HSE06+D3 gives chalcopyrite copper gallium telluride a bulk modulus in HSE06 of 61 GPa, a shear modulus in HSE06 of 28 GPa, a Young's modulus in HSE06 of 73 GPa, a mean sound speed of 2.387 km/s and a shear modulus of the softest plane and direction of 17.6 GPa. In experiments on it, the bulk modulus is 44 GPa (chalcopyrite), the Young's modulus is 60.4 GPa (chalcopyrite, ultrasound) and the mean speed of sound is 2.312 km/s (Debye average of the speeds of sound).
DFT (r2SCAN) predicts that TiTbSi (space group P4/nmm) has a shear modulus of 59 GPa and a Young's modulus of 146 GPa.
r²SCAN+U predicts that Cu₃NaF₇ (space group C2/c) has a bulk modulus of 73 GPa.
DFT (r2SCAN) predicts that TeSe₃O₉ (space group Cc) has a density of 4.37 g/cm³, an energy above competing phases of 96 meV/atom and a cohesive energy of 3.40 eV/atom.